Computed values

Calculations on Ca3SnH2 (Cmcm, #63) with DFT (r2SCAN) yield a calculated minimum vertical gap between the valence and conduction bands of 0.39 eV and a calculated energy gap including spin-orbit interaction of 0.36 eV.
Calculations on Na3As-type trilithium phosphide with DFT (r2SCAN) yield a calculated minimum vertical gap between the valence and conduction bands of 2.53 eV.
With r2SCAN+rVV10, we obtain for AsOF (Cc, #9) a calculated minimum vertical gap between the valence and conduction bands of 4.67 eV.
Calculations on TlTaWO6 (Ima2, #46) with DFT (r2SCAN) yield a calculated minimum vertical gap between the valence and conduction bands of 3.78 eV and a calculated energy gap including spin-orbit interaction of 3.62 eV.
Calculations on ZnScRhO4 (Imma) with DFT (r2SCAN) yield a calculated minimum vertical gap between the valence and conduction bands of 1.16 eV.
With r2SCAN+rVV10, we obtain for Ba2SiTe2S2 (P21/m) a calculated minimum vertical gap between the valence and conduction bands of 2.09 eV and a calculated energy gap including spin-orbit interaction of 1.74 eV.
With r2SCAN+U, we obtain for cubic CsMnF3 (Pm-3m) a calculated minimum vertical gap between the valence and conduction bands of 5.13 eV.
Calculations on NaSr4B3N6 (Im-3m) with DFT (r2SCAN) yield a calculated minimum vertical gap between the valence and conduction bands of 3.32 eV.
With DFT (r2SCAN), we obtain for YSnF7 (P21/c) a calculated minimum vertical gap between the valence and conduction bands of 6.23 eV and a calculated energy gap including spin-orbit interaction of 6.23 eV.
Calculations on SrO2 (P42/mnm) with DFT (r2SCAN) yield a calculated minimum vertical gap between the valence and conduction bands of 4.27 eV.
With r2SCAN+rVV10, we obtain for Li2Sn(OH)6·2H2O (P21/c, #14) a calculated minimum vertical gap between the valence and conduction bands of 5.06 eV and a calculated energy gap including spin-orbit interaction of 5.02 eV.
Calculations on BaHgGeSe4 (Ama2, #40) with r2SCAN+rVV10 yield a calculated minimum vertical gap between the valence and conduction bands of 1.55 eV and a calculated energy gap including spin-orbit interaction of 1.52 eV. When BaHgGeSe4 (Ama2) is measured, the band gap is 2.49 eV (orthorhombic).
Calculations on Ba2NiRhO6 (Fm-3m, #225) with r2SCAN+U yield a calculated minimum vertical gap between the valence and conduction bands of 0.52 eV.
With DFT (r2SCAN), we obtain for CaAgInF6 (P42nm, #102) a calculated minimum vertical gap between the valence and conduction bands of 2.67 eV.
Calculations on Sr3ZnON2 (P4/mmm) with DFT (r2SCAN) yield a calculated minimum vertical gap between the valence and conduction bands of 1.38 eV.
Calculations on Dy2SnS5 (Pbam, #55) with DFT (r2SCAN) (remark: 4f levels left out) yield a calculated minimum vertical gap between the valence and conduction bands of 0.56 eV, a calculated energy gap including spin-orbit interaction of 0.51 eV and a calculated smallest direct gap including spin–orbit coupling (SOC) of 0.55 eV.
With DFT (r2SCAN), we obtain for CaLaMgAl2Si3O12(OH) (P21/m, #11) a calculated minimum vertical gap between the valence and conduction bands of 5.25 eV.
With DFT (r2SCAN), we obtain for SrCaGaGeN (P21/m, #11) a calculated minimum vertical gap between the valence and conduction bands of 0.94 eV.
Calculations on LiP5 (Pna21, #33) with DFT (r2SCAN) yield a calculated minimum vertical gap between the valence and conduction bands of 1.51 eV.
With r2SCAN+rVV10, we obtain for AgInTe2 (silver indium ditelluride) (P-4m2, #115) a calculated minimum vertical gap between the valence and conduction bands of 0.26 eV and a calculated energy gap including spin-orbit interaction of 0.07 eV. When AgInTe2 (I-42d) is measured, the smallest direct gap is 1.12 eV (300 K, absorption) and the band gap is 0.99 eV (300 K, indirect, absorption).
With DFT (r2SCAN), we obtain for ordered In1.5Ga0.5F3 (Fmmm, #69) a calculated minimum vertical gap between the valence and conduction bands of 1.38 eV.
Calculations on La2ScVO6 (P21/c, #14) with r2SCAN+U yield a calculated minimum vertical gap between the valence and conduction bands of 1.41 eV.
Calculations on Ba2SrTi3O9 (Cmm2, #35) with DFT (r2SCAN) yield a calculated minimum vertical gap between the valence and conduction bands of 2.55 eV.
Calculations on Ag2InGaTe4 (I-42m, #121) with r2SCAN+rVV10 yield a calculated minimum vertical gap between the valence and conduction bands of 0.20 eV and a calculated energy gap including spin-orbit interaction of 0.00 eV. In experiments on AgGa0.5In0.5Te2 (alloy, I-42d), the band gap is 1.12 eV (film, 295 K, optical absorption edge).
Calculations on ZnCrP2O7 (P-1, #2) with r2SCAN+U yield a calculated minimum vertical gap between the valence and conduction bands of 2.46 eV.
Calculations on BiMnSe2I (C2/m, #12) with r2SCAN+rVV10 yield a calculated minimum vertical gap between the valence and conduction bands of 1.60 eV and a calculated energy gap including spin-orbit interaction of 1.03 eV.
With DFT (r2SCAN), we obtain for Ag2CdO4 (I41/a) a calculated minimum vertical gap between the valence and conduction bands of 1.13 eV.
Calculations on RbGdO2 (R-3m, #166) with DFT (r2SCAN) yield a calculated minimum vertical gap between the valence and conduction bands of 3.88 eV.
With r2SCAN+rVV10, we obtain for MgCd3Te4 (Amm2) a calculated minimum vertical gap between the valence and conduction bands of 1.53 eV and a calculated energy gap including spin-orbit interaction of 1.28 eV.
With r2SCAN+U, we obtain for K3U2ZrO9 (P3m1) a calculated minimum vertical gap between the valence and conduction bands of 1.45 eV and a calculated energy gap including spin-orbit interaction of 1.14 eV.
With r2SCAN+U+rVV10, we obtain for CoS2O6F2 (cobalt(II) fluorosulfate) (P-3, #147) a calculated minimum vertical gap between the valence and conduction bands of 3.85 eV.
With DFT (r2SCAN), we obtain for SrBe2N2 (I4/mcm, #140) a calculated minimum vertical gap between the valence and conduction bands of 2.46 eV.